- CoAs in P63/mmc: PET-OMAD-S (machine-learned potential) atomic volume 13.3 Å^3/atom [measured: CoAs (Cmcm): volume 13.43 Å³/atom (diffraction)]
- ordered Mg0.5Cd0.5Te in P3m1: DFT (PBE) atomic volume 35.2 Å^3/atom
- body-centered cubic Mo: EAM (force field) atomic volume 15.6 Å^3/atom [measured: volume 15.59 Å³/atom (diffraction)]
- MoNbTa in I4mm: SevenNet-0 (machine-learned potential) atomic volume 17.5 Å^3/atom
- zinc-blende CdS, +2.4% (001) biaxial strain: PBEsol+D3 atomic volume 24.5 Å^3/atom [measured: unstrained CdS (F-43m): volume 24.81 Å³/atom (diffraction)]
- CdZnSe2 in P-4m2, at 4 GPa: Stillinger-Weber (force field) atomic volume 23.6 Å^3/atom
- 3C-CSi, under 5 GPa pressure: GFN1-xTB (tight binding) atomic volume 11.0 Å^3/atom [measured: CSi (F-43m) at ambient pressure: volume 10.35 Å³/atom (diffraction)]
- ordered Si0.5Sn0.5 in P-6m2, -1.6% (0001) biaxial strain: DFT (PBEsol) atomic volume 26.2 Å^3/atom
- tetragonal O3PbTi in P4mm, under 10 GPa pressure: PET-OMAD-S (machine-learned potential) atomic volume 11.5 Å^3/atom [measured: O3PbTi (P4mm) at ambient pressure: volume 12.62 Å³/atom (298 K, diffraction)]
- C2HfSi in R3m, -1.2% (0001) biaxial strain: SCAN atomic volume 12.8 Å^3/atom
- γ-H2V, -0.5% (001) biaxial strain: DFT (PBEsol) atomic volume 6.0 Å^3/atom [measured: unstrained H2V (Fm-3m): volume 6.49 Å³/atom (diffraction)]
- PtS in P42/mmc: r2SCAN+rVV10 atomic volume 18.5 Å^3/atom [measured: volume 18.36 Å³/atom (diffraction)]
- A15 V3Ge in Pm-3n: MS2 atomic volume 13.2 Å^3/atom [measured: volume 13.65 Å³/atom (diffraction)]
- rock-salt NTi, +0.8% [111] uniaxial strain: PET-OMAD-S (machine-learned potential) atomic volume 9.3 Å^3/atom [measured: unstrained NTi (Fm-3m): volume 9.49 Å³/atom (diffraction)]
- cubic Mg2Si, -1.5% [001] uniaxial strain: PET-OMat-S (machine-learned potential) atomic volume 21.3 Å^3/atom [measured: unstrained Mg2Si (Fm-3m): volume 21.22 Å³/atom (diffraction)]
- CdO in Fm-3m, -0.75% (111) biaxial strain: DFT (PBEsol) atomic volume 12.8 Å^3/atom [measured: unstrained CdO (Fm-3m): volume 12.94 Å³/atom (diffraction)]
- bcc Ta, under 12 GPa pressure: PET-OMAD-S (machine-learned potential) atomic volume 16.6 Å^3/atom [measured: Ta (Im-3m) at ambient pressure: volume 18.06 Å³/atom (diffraction)]
- rock-salt CTi, +1.2% (001) biaxial strain: GFN1-xTB (tight binding) atomic volume 9.9 Å^3/atom [measured: unstrained CTi (Fm-3m): volume 10.13 Å³/atom (diffraction)]
- 2H-CuScO2 in P63/mmc: revPBE atomic volume 13.3 Å^3/atom [measured: volume 12.74 Å³/atom (290 K, diffraction)]
- diamond cubic Si, under 8 GPa pressure: DFT (PBEsol) atomic volume 18.6 Å^3/atom [measured: Si (Fd-3m) at ambient pressure: volume 20.02 Å³/atom (300 K, diffraction)]
- GaN3Sc2 in Immm: PET-OMat-S+D3(BJ) (machine-learned potential) atomic volume 10.7 Å^3/atom
- zinc-blende ZnSe in F-43m, -1% biaxial strain in the (111) plane: DFT (PBE) atomic volume 23.4 Å^3/atom [measured: unstrained ZnSe (F-43m): volume 22.76 Å³/atom (diffraction)]
- RuIr in P4/mmm: DFT (PBE) atomic volume 14.1 Å^3/atom
- LiLuO2 in I4_1/amd: DFT (r2SCAN) atomic volume 11.9 Å^3/atom
- ordered Sc0.5Al0.5N in P4/mmm: DFT (PBE) atomic volume 10.2 Å^3/atom
- stishovite (O2Si) in P4_2/mnm, under 5 GPa pressure: rigid-ion Morse (force field) atomic volume 8.2 Å^3/atom [measured: O2Si (P42/mnm) at ambient pressure: volume 7.77 Å³/atom (diffraction)]
- Hf3TiC4 in Pm-3m: DFT (PBEsol) atomic volume 11.7 Å^3/atom
- fcc Ca, -1% (111) biaxial strain: PBE+D4 atomic volume 41.0 Å^3/atom [measured: unstrained Ca (Fm-3m): volume 43.93 Å³/atom (298 K, diffraction)]
- cubic K3Bi in Fm-3m, at 1 GPa: DFT (LDA) atomic volume 34.0 Å^3/atom [measured: K3Bi (P63/mmc) at ambient pressure: volume 45.17 Å³/atom (diffraction)]
- fcc Pd, +1.2% [001] uniaxial strain: GFN1-xTB (tight binding) atomic volume 15.8 Å^3/atom [measured: unstrained Pd (Fm-3m): volume 14.75 Å³/atom (diffraction)]
- cubic SrF2 in Fm-3m: DFT (PBEsol) atomic volume 16.0 Å^3/atom [measured: volume 16.26 Å³/atom (diffraction)]
- MoSi2-type PdTi2: DFT (r2SCAN) atomic volume 15.9 Å^3/atom [measured: volume 16.00 Å³/atom (diffraction)]